Simulation summary

1. Ag4SiGeS6 [P1, No. 1], -1% [100] uniaxial strain: hybrid DFT (HSE06) calculated direct band gap 2.074 eV
2. Mg2In2Se3Te2 [P-3m1, No. 164]: HSE06+D3(BJ) calculated direct band gap 2.186 eV
3. CTe2 [Pbcn, No. 60]: HSE06+D3 calculated direct band gap 1.596 eV, direction-averaged hole mass m_h (harmonic mean) 0.490 m_0
4. Be4Zn2Se5Te [P3m1, No. 156], ε_biax = +0.5% in the (0001) plane: GW (G0W0 from HSE06) calculated direct band gap 3.476 eV
5. C34H44 [P-1, No. 2], pressure: 1.5 GPa: HSE06+D3 calculated direct band gap 2.107 eV
6. WSnS2Se2 [R3m], at 1.5 GPa: HSE06+D3(BJ) (remark: doubtful) calculated direct band gap 1.647 eV
7. Pb5S2SeTe2 [I4mm, No. 107]: GW (G0W0 from r2SCAN) calculated direct band gap 1.011 eV, optical transition energy (median) 2.921 eV
8. BaLi2SiS3Se [P1, No. 1]: SCAN calculated direct band gap 2.889 eV
9. PbFCl-type CaFCl, ε_biax = -1.2% in the (001) plane: hybrid DFT (HSE06) calculated direct band gap 7.300 eV
10. C13H6Cl2N3O2 [P21/c, No. 14], ε_biax = -3% in the (001) plane: HSE06+D3 calculated direct band gap 1.235 eV
11. TiPt2S3Se3 [P3m1, No. 156], ε_biax = -1.6% in the (0001) plane: HSEsol calculated direct band gap 0.803 eV
12. RbClF6 [R-3m, No. 166], same cell size and shape as KClF6: DD-RSH-CAM calculated direct band gap 7.245 eV
13. calcium-ferrite-type CaGa2O4 [Pnma, No. 62]: hybrid DFT (HSE06) calculated direct band gap 5.132 eV
14. Ge2SnO4 [C2/m, No. 12]: SCAN calculated direct band gap 2.722 eV
15. MgZn3Se4 [P3m1, No. 156]: HSE06@PBE calculated direct band gap 2.519 eV
16. ramsdellite TiO2 [Pnma, No. 62], +1.2% [001] uniaxial strain: HLE17 calculated direct band gap 2.654 eV; vs observed: unstrained TiO2 (anatase, I41/amd): smallest direct gap = 3.98 eV (experiment quoted from earlier work)
17. PbSrPBr [R3m], +1.5% uniaxial strain along [1-100]: vdW-DF-cx calculated direct band gap 1.466 eV
18. B2PSb [Pmc21]: CAM-B3LYP calculated direct band gap 4.174 eV
19. Al3Sc2In2N7 [I4/mmm, No. 139], +1.5% biaxial strain in (001), no Poisson relaxation: LAK calculated direct band gap 1.425 eV
20. SnInBiTe4, ultrathin sheet: GW (G0W0 from PBE) calculated direct band gap 1.050 eV
21. Sc2Al3BN6 [R3, No. 146]: hybrid DFT (HSE06) calculated direct band gap 4.676 eV
22. Ca2NbN3 [C2/c]: hybrid DFT (HSE06) calculated direct band gap 3.497 eV
23. C2H6Zn [P21/c, No. 14]: HSE06+D3 calculated direct band gap 5.672 eV
24. ScAg3As2O8 [C2/m], +2.4% biaxial strain in the (100) plane: hybrid DFT (HSE06) calculated direct band gap 2.896 eV, E(ε) − E(0) 5.234 meV/atom, mean in-plane stress (negative in compression) 2.716 GPa
25. BiTaO4 [I41/amd, No. 141]: EV93 calculated direct band gap 3.792 eV; vs observed: BiTaO4 (P-1): band gap = 3.06 eV (powder, UV-vis diffuse reflectance)
26. YVIr2Sb2 [Pmn21, No. 31]: hybrid DFT (HSE06) calculated direct band gap 1.588 eV
27. HfZr2O6 [P-3m1, No. 164]: DFT (LDA) calculated direct band gap 3.705 eV
28. MgHg5Te6 [P3m1, No. 156], +1% [11-20] uniaxial strain: M06-SX calculated direct band gap 0.379 eV
29. SnC2O4 [C2/c, No. 15], ε_biax = -1.5% in the (001) plane: RS-DDH calculated direct band gap 4.590 eV
30. cubic Ba2BiTaO6 [Fm-3m, No. 225], pressure: 5 GPa: hybrid DFT (HSE06) calculated direct band gap 3.593 eV, direction-averaged hole mass m_h (harmonic mean) 0.342 m_0; vs observed: Ba2BiTaO6 (R-3): band gap = 3.2 eV (film, 40 nm, optical absorption)
31. Cs2NaIrO6 [Fm-3m]: DFT (r2SCAN) calculated direct band gap 0.645 eV
32. KLiCdS2 [C2/m, No. 12]: hybrid DFT (HSE06) calculated direct band gap 2.998 eV, direction-averaged hole mass m_h (harmonic mean) 0.809 m_0